rhombohedral SnSi3 (space group R-3m, No. 166) | hybrid DFT (HSE06) | calculated minimum direct band gap 0.874 eV
monoclinic PbSnAg2Br6 (space group Cm, No. 8), (001) plane strained biaxially by +1% | hybrid DFT (HSE06) | calculated minimum direct band gap 3.694 eV
trigonal PdV2BaO8 (space group P-3, No. 147), (11-20) plane strained biaxially by +2% | DD-RSH-CAM | calculated minimum direct band gap 4.505 eV
rhombohedral La2SH4 (space group R-3m, No. 166), at the lattice parameters of Ac2SH4 | DSH | calculated minimum direct band gap 3.339 eV
hexagonal CdSnSeTe (space group P6_3mc, No. 186) | r2SCAN+rVV10 | calculated minimum direct band gap 0.630 eV
AlSeCl7 (space group P1), at 8 GPa | HSE06+D3(BJ) | calculated minimum direct band gap 4.124 eV
orthorhombic Ge3Sn2C3 (space group Fmm2, No. 42) | hybrid DFT (HSE06) | calculated minimum direct band gap 0.448 eV
CsMgBr3 (space group P63/mmc) | DFT (PBEsol) | calculated minimum direct band gap 4.085 eV
trigonal SnTiS4 (space group P-3m1, No. 164), (0001) plane strained biaxially by +1.5% | SOGGA11-X | calculated minimum direct band gap 3.065 eV
monoclinic HgN2 (space group C2/m, No. 12) | hybrid DFT (HSE06) | calculated minimum direct band gap 1.892 eV
tetragonal GeSi3C4 (space group P-4m2, No. 115), +3% axial strain in the [001] direction | HISS | calculated minimum direct band gap 2.956 eV
rhombohedral Ge3SeS5 (space group R3, No. 146) | HSE06+D3(BJ) | calculated minimum direct band gap 1.487 eV | hole conductivity effective mass (directional harmonic mean) 0.451 m_0
SrLi2GeS2Se2 (space group C2), +2% biaxial strain in the (001) plane, other dimensions held | RS-DDH | calculated minimum direct band gap 3.064 eV
rhombohedral In2Zn3O6 (space group R3m, No. 160), under biaxial strain of +3% in the (0001) plane, other dimensions fixed | hybrid DFT (HSE06) | calculated minimum direct band gap 2.156 eV | strain energy 25.35 meV/atom | avg. in-plane stress (+ = tension) 9.832 GPa [experiment: unstrained In2Zn3O6 (lamellar, wurtzite-type ZnO slabs interspersed with InO3 lamella, R-3m): band gap 2.6 eV]
monoclinic Cu2ThK2S4 (space group C2/m, No. 12), under an applied pressure of 6 GPa | hybrid DFT (HSE06) | calculated minimum direct band gap 1.822 eV [experiment: Cu2ThK2S4 (C2/m) at ambient pressure: band gap 2.17 eV (optical measurement)]
Mg4TaNbN6 (space group Cm), at 10 GPa | SCAN+rVV10 | calculated minimum direct band gap 2.124 eV
orthorhombic AlGaSb2 (space group Pmc2_1, No. 26) | hybrid DFT (HSE06) | calculated minimum direct band gap 1.097 eV | hole conductivity effective mass (directional harmonic mean) 0.170 m_0
tetragonal Hg4PbSe5 (space group I-4m2, No. 119) | DFT (r2SCAN) | calculated minimum direct band gap 0.160 eV
monoclinic Al4NPAs2 (space group Pm, No. 6) | HSE12 | calculated minimum direct band gap 0.693 eV
half-Heusler PtHfGe, (111) plane strained biaxially by +0.8% | DFT-LDA | calculated minimum direct band gap 0.937 eV
orthorhombic Y2S2Se (space group Immm, No. 71), +6.75% shear, axes [010] and [100] | DFT-LDA | calculated minimum direct band gap 1.952 eV
CsZnP (space group P63/mmc) | hybrid DFT (HSE06) | calculated minimum direct band gap 1.417 eV
triclinic Mg3CaP2N6 (space group P1, No. 1) | hybrid DFT (HSE06) | calculated minimum direct band gap 5.306 eV
CsS (space group Immm) | M06-SX | calculated minimum direct band gap 2.759 eV
tetragonal ZnCdMg2O4 (space group P-4m2, No. 115), (001) plane strained biaxially by +3% | sX-LDA | calculated minimum direct band gap 2.791 eV
BaMgOPo (space group P63mc), +3% biaxial strain in the (0001) plane, other dimensions held | r2SCAN+D4 | calculated minimum direct band gap 2.354 eV
orthorhombic PbCdSe2 (space group Pmc2_1, No. 26) | HSE12s | calculated minimum direct band gap 2.385 eV | hole conductivity effective mass (directional harmonic mean) 0.587 m_0
Cs2AgI (space group P4/mmm) | MGGAC | calculated minimum direct band gap 1.540 eV
Ga4NAs2Sb (space group I-42m), at 1 GPa | DFT (PBEsol) | calculated minimum direct band gap 0.329 eV
trigonal Hf2CN4 (space group P-3m1, No. 164) | DD-RSH-CAM | calculated minimum direct band gap 4.240 eV
hexagonal chromium disilicide, (0001) plane strained biaxially by -1.5% | WC | calculated minimum direct band gap 0.619 eV [experiment: unstrained CrSi2 (P6222): smallest direct gap 0.67 eV (optical absorption)]
tetragonal AlB2N3 (space group I-4m2, No. 119), under an applied pressure of 1.5 GPa | hybrid DFT (HSE06) | calculated minimum direct band gap 5.011 eV